First-principles data

When Li2P3 in C2/m (pressure: 1.5 GPa) is calculated with HSE06, the theoretical lowest direct bandgap is 1.468 eV. We ran PBEsol on MgZnGeO4 in Imma (ε_[100] = -2%, uniaxial) and found that its theoretical lowest direct bandgap is 1.928 eV. When MgZnO2 in R-3m (under biaxial strain of -1.5% in the (0001) plane) is calculated with PBE, the elastic strain energy is 5.217 meV per atom and the average in-plane stress (tensile positive) is -5.422 GPa. We ran MS2 on Pb2SSe in P3m1 and found that its hole effective mass mh* harmonically averaged over directions is 0.360 m_e. When PbSe in Cmcm is calculated with LDA (remark: doubtful: it includes the strain energy of another functional's geometry), the ΔE relative to the B1 phase is 40.49 meV per atom. We ran PBE on BaAl2Si2 in Pnma (-2.25% biaxial strain in the (001) plane, other dimensions held) and found that its D(E) averaged from about 0.4 eV below to about 0.4 eV above EF is 0.136 states/eV per atom. When TiTaSi2 in Pm (pressure: 5 GPa) is calculated with PBE, the D(E) averaged from about 0.4 eV below to about 0.4 eV above EF is 0.527 states/eV per atom. When HfW2TiSi4 in Pm is calculated with PET-OMat-S (machine-learned potential), the Hill-averaged shear modulus GH is 89.07 GPa, the VRH-averaged elastic modulus E is 229.6 GPa, the Poisson's ratio (Hill) is 0.289, the speed of sound (longitudinal, polycrystalline) is 5.563 km/s, the shear sound speed (polycrystalline) is 3.031 km/s and the Debye temperature from elastic wave velocities is 407.0 K. When Ni2SSe in P-6m2 is calculated with MACE-MPA-0 (machine-learned potential), the volume is 14.5 A^3/atom. We ran PBEsol on In2AlP2Sb in Imm2 (remark: without LO-TO splitting) and found that its highest-frequency Γ mode without LO–TO splitting is 367 1/cm. We ran PET-MAD-S 1.6+D3(BJ) (machine-learned potential) on beta-gallium(II) sulfide in P6_3/mmc (+3% biaxial (0001) strain at constant perpendicular cell length) and found that its lowest zone-center optical phonon frequency (negative if imaginary) is 22.61 1/cm. We ran PBE on GaAlNP in P3m1 and found that its lowest zone-center optical phonon frequency (negative if imaginary) is 119.3 1/cm. We ran rev-vdW-DF2 on AgSbNCl in R3m and found that its formation enthalpy is 0.09 eV per atom. When CuPt-ordered In2PAs in R3m is calculated with PW91, the energy difference ΔE with respect to the P3m1 phase is -7.43 meV per atom. When Li3AgMn2F12 in P-3 is calculated with PBE+U, the length of lattice vector a is 5.104 Å and the c is 9.628 Å. When Co2PtPd in Pmmm is calculated with PBE, the net magnetization is 1.10 Bohr magnetons per atom. We ran r2SCAN on MgSnN2 (magnesium tin nitride) in P3m1 and found that its volume is 14.0 A^3/atom. We ran PET-OMat-S (machine-learned potential) on Fe3Ni2 in P4/mmm (+2.4% biaxial (001) strain at constant perpendicular cell length) and found that its elastic strain energy is 13.87 meV per atom and its average in-plane stress (tensile positive) is 7.860 GPa. When MgCdZnSe3 in P3m1 (in the MgCdZnS3 lattice) is calculated with HSE06@PBE, the theoretical lowest direct bandgap is 2.319 eV. When HfTiSe4 in Cmmm is calculated with PET-MAD-S 1.6 (machine-learned potential) (remark: without LO-TO splitting), the highest-frequency Γ mode without LO–TO splitting is 294 1/cm. We ran rVV10 on Fe2SSe in P4mm (remark: doubtful) and found that its length of lattice vector a is 3.662 Å, its c is 5.229 Å, its mass density is 5.275 g/cm^3 and its average nearest-neighbor distance is 2.212 Å. We ran r2SCAN on a sheet of Ga2TeSe (+1% uniaxial strain in its plane, at right angles to a shortest lattice vector) (remark: doubtful) and found that its IP is 5.77 eV. When Zn3S2Se in C222 is calculated with PBE, the length of lattice vector a is 3.836 Å, the cell parameter along the b axis is 6.762 Å, the c is 8.866 Å, the mass density is 4.899 g/cm^3, the average nearest-neighbor distance is 2.417 Å and the shortest S nearest-neighbour distance is 2.399 Å. When MoPt2-type VNi2 is calculated with PBEsol, the length of lattice vector a is 2.497 Å, the cell parameter along the b axis is 3.518 Å, the c is 7.505 Å, the mass density is 8.478 g/cm^3, the average nearest-neighbor distance is 2.487 Å and the shortest V nearest-neighbour distance is 2.492 Å. Experiment gives it a = 2.559, b = 3.549, c = 7.641 Å (diffraction, on the paper's own axes). We ran PBEsol on Ti3VO6 in Pm and found that its formation enthalpy is -2.80 eV per atom. We ran rVV10 on GeBi3InTe7 in P3m1 (pressure: 3 GPa) and found that its volume is 31.8 A^3/atom. When Cd2HgZnSe4 in Cm (under biaxial strain of -1% in the (001) plane) is calculated with PBE, the elastic strain energy is 1.041 meV per atom and the average in-plane stress (tensile positive) is -0.600 GPa. We ran HSEsol on FeAs2S4 in Pnma (at 3 GPa) (remark: doubtful) and found that its theoretical lowest direct bandgap is 1.821 eV. When In5P4As in I-4 is calculated with GW (G0W0 from PBE), the theoretical electronic band gap is 0.90 eV. We ran PBEsol on Pt5CoSi2Ge in Pm (under biaxial strain of +1% in the (001) plane) and found that its D(E) averaged from about 0.2 eV below to about 0.2 eV above EF is 0.541 states/eV per atom, its near-EF spin polarization is -29.18 %, its highest spin moment of any atom is 0.422 μ_B, its elastic strain energy is 2.004 meV per atom and its average in-plane stress (tensile positive) is 2.308 GPa. When an atomically thin sheet of PbO (lead monoxide) is calculated with PBE, the effective mass of electrons is 0.38 m_e. When WCu in P4/mmm is calculated with rev-vdW-DF2, the volume is 13.9 A^3/atom.